Computed values

| formula | symmetry | case | theory | remark | result | experiment |
|---|---|---|---|---|---|---|
| tetragonal WPt9In2 | P4/mmm, no. 123 | neutral vacancy on the indium sublattice (V_{In}), 24-atom cell | TASK | - | electronic DOS in a window of about ±0.4 eV centered on the Fermi energy 0.591 states/eV per atom | - |
| cubic Ta4GaTe4S4 | F-43m, no. 216 | - | r2SCAN meta-GGA | - | ΔH_f -0.82 eV/atom | - |
| triclinic Zr6TeSSe10 | P1, no. 1 | - | MACE-MPA-0 (machine-learned potential) | doubtful: it includes the strain energy of another functional's geometry | formation energy referenced to the Cm phases of Zr3SSe5 and Zr3TeSe5 1.695 meV atom⁻¹ | - |
| monoclinic Y3GeTe2 | C2/m, no. 12 | substitutional chlorine impurity at the tellurium site (Cl_{Te}) (site 1 of 3), 1 in 12 | DFT (PBEsol) | - | substitution energy -0.02 eV | - |
| Mg2GeSi2O8 | C2/m | - | WC | doubtful: it includes the strain energy of another functional's geometry | ΔH_f -2.51 eV/atom | - |
| triclinic Fe2Co3Ni3 | P-1, no. 2 | substitutional ruthenium impurity at the iron site (Ru_{Fe}), 1 in 8 | DFT (PBEsol) | - | electronic DOS in a window of about ±0.4 eV centered on the Fermi energy 1.237 states/eV per atom; spin polarization near the Fermi level -39.50 %; M_tot per cell 43.42 μ_B; largest local spin magnetic moment μ_spin 2.292 μ_B | - |
| AlBAs2 | P-4m2 | (100) surface, 9.1 Å film | r2SCAN meta-GGA | - | theoretical smallest valence-to-conduction band gap at the same k-point 0.588 eV | - |
| orthorhombic Fr3CsCuBr3 | Amm2, no. 38 | - | DFT (PBEsol) | - | compression modulus 11 GPa | - |
| cubic LiLuPtGe | F-43m, no. 216 | - | LDA (VWN) | doubtful: the gap is so narrow that the bands may be crossed or inverted | theoretical band gap 0.03 eV | - |
| rhombohedral Mo4CoGaSe7S | R3m, no. 160 | - | r2SCAN meta-GGA | - | calculated density 6.477 g/cc; mean distance to the closest neighbouring atom 2.343 Å; a 7.299 Å; lattice parameter c 18.29 Å; avg. NN distance (S) 2.380 Å; avg. NN distance (Se) 2.310 Å | - |
| (101)-oriented tetragonal HfTiSi surface | P4/nmm, no. 129 | 9.9 Å film | rev-vdW-DF2 | doubtful: it includes the strain energy of another functional's geometry | specific surface energy 2.78 J/m² | - |
| V5Al4 | I4/mmm | (110) surface, 12.2 Å film | DFT (PBEsol) | - | WF 4.69 eV | - |
| hexagonal TaNb2AlB8 | P6/mmm, no. 191 | substitutional sulfur impurity at the boron site (S_{B}) (site 2 of 2), 1 in 32 | vdW-DF-cx | doubtful: it includes the strain energy of another functional's geometry | substitution energy 3.54 eV | - |
| MgLaPd2Ge2 | - | thin film exposing the (10-10) face, about 8 Å thick (on the ordered crystal's own axes) | DFT (PBEsol) | - | electronic DOS in a window of about ±0.2 eV centered on the Fermi energy 0.605 states/eV per atom | - |
| (100)-oriented monoclinic Mo3Al8 surface | C2/m, no. 12 | 13.5 Å film | r2SCAN meta-GGA | - | WF 4.08 eV | - |
| orthorhombic Ru3PtAl4 | Pmmm, no. 47 | substitutional silicon impurity at the aluminum site (Si_{Al}) (next to 6 Al and 8 Ru), 1 in 16 | DFT (PBEsol) | - | electronic DOS in a window of about ±0.4 eV centered on the Fermi energy 0.482 states/eV per atom | - |
| (10-11)-oriented rhombohedral CuAl4 surface | R-3m, no. 166 | 12.1 Å film | DFT-LDA | - | electronic DOS in a window of about ±0.2 eV centered on the Fermi energy 0.351 states/eV per atom | - |
| (001)-oriented orthorhombic lead(IV) sulfide surface | Pnnm, no. 58 | 10.9 Å film | HISS | doubtful: it includes the strain energy of another functional's geometry | specific surface energy 0.29 J/m² | - |
| (001)-oriented monoclinic FrVTe2 surface | C2/c, no. 15 | 8.5 Å film | r²SCAN+D3(BJ) | - | EA 4.03 eV | - |
| cubic RhAsS | P213, no. 198 | - | HSEsol | - | theoretical band gap 1.89 eV | RhAsS (phase not stated): band gap = 1.2 eV |
| trigonal BaIrGaO6 | P312, no. 149 | neutral vacancy on the oxygen sublattice (V_{O}), 27-atom cell | r2SCAN meta-GGA | - | electronic DOS in a window of about ±0.4 eV centered on the Fermi energy 0.462 states/eV per atom | - |
| (110)-oriented orthorhombic YSO surface | Cmce, no. 64 | 10.2 Å film | SCAN+rVV10 | - | EA 2.25 eV | - |
| HfTaGe | I4/mmm | Pb substituting for Ge, 1 in 10 | r²SCAN+rVV10 | - | electronic DOS in a window of about ±0.4 eV centered on the Fermi energy 0.420 states/eV per atom | - |
| CaS2O6 | - | substitutional scandium impurity at the calcium site (Sc_{Ca}) in a sheet, 1 in 4 | DFT-LDA | - | ionization potential 2.79 eV | - |
| trigonal Ta2WMoS8 | P3m1, no. 156 | neutral molybdenum on the tantalum site (Mo_{Ta}) (site 1 of 2), 48-atom cell, from the pure elements | r²SCAN+SOC | doubtful: it includes the strain energy of another functional's geometry | energy of formation 0.50 eV | - |
| ScAgSn | P-6m2 | (11-20) surface, 4.7 Å film | DFT (PBEsol) | - | WF 4.34 eV | - |
| Cr2RhN | R3m | (11-20) surface, 4.0 Å film | PBEsol+DMFT | - | maximum PM-phase persistent d-shell moment 0.805 μ_B; highest instantaneous on-site magnetic moment of the d electrons 2.182 μ_B; quasiparticle mass enhancement factor m*/m_b 1.633 | - |
| monoclinic Hf3Pt2Se10 | C2/m, no. 12 | - | rVV10 | - | Hill shear modulus 17.62 GPa; polycrystalline Young's modulus (Hill) 45.24 GPa; Poisson's ratio from the Hill-averaged bulk and shear moduli 0.284 | - |
| monoclinic zirconium trisulfide | P21/m, no. 11 | - | HSE06 hybrid DFT | - | theoretical largest energy gap near the Fermi level 2.009 eV; theoretical HOMO-LUMO energy gap ΔE_HL 2.009 eV | optical gap = 2.0 eV (rounded literature value) |
| (100)-oriented tetragonal Cs2MgI4 surface | I4/mmm, no. 139 | 14.5 Å film | DFT-LDA | - | ionization potential 5.31 eV | - |
| coesite (silicon dioxide) | C2/c, no. 15 | substitutional ytterbium impurity at the silicon site (Yb_{Si}) (site 1 of 2), 1 in 8 | r2SCAN meta-GGA | - | a 7.706 Å; b lattice parameter 12.71 Å; lattice parameter c 7.674 Å; mean dopant–neighbour distance over the 4 closest atoms 2.065 Å; relative change in mean atomic volume 12.32 % | - |
| (100)-oriented orthorhombic MgPb4S4Se surface | Imm2, no. 44 | 8.1 Å film | PET-MAD-S 1.6 (machine-learned potential) | - | specific surface energy 0.41 J/m² | - |